First-principles data

tetragonal Mg2AgInSe4 (space group I-42m) by AM05 → calculated direct band gap 1.197 eV
orthorhombic ScGaAlN3 (space group Imm2), ε_[010] = -1.5%, uniaxial by revPBE0 → calculated direct band gap 4.108 eV
orthorhombic Sr2SnO4 (space group Cmce) by r2SCANh+SOC → calculated direct band gap 4.684 eV; vs measured: optical gap = 4.6 eV (roughly, at an unstated temperature, by optical absorption)
orthorhombic ScNbO4 (space group Cmc21), +2.4% (001) biaxial strain by HSE06 → calculated direct band gap 4.355 eV, strain energy 12.81 meV/atom, mean in-plane stress (negative in compression) 6.550 GPa; vs measured: unstrained ScNbO4 (monoclinic wolframite-type, P2/c): band gap = 4.8 eV (powder, UV-vis diffuse reflectance)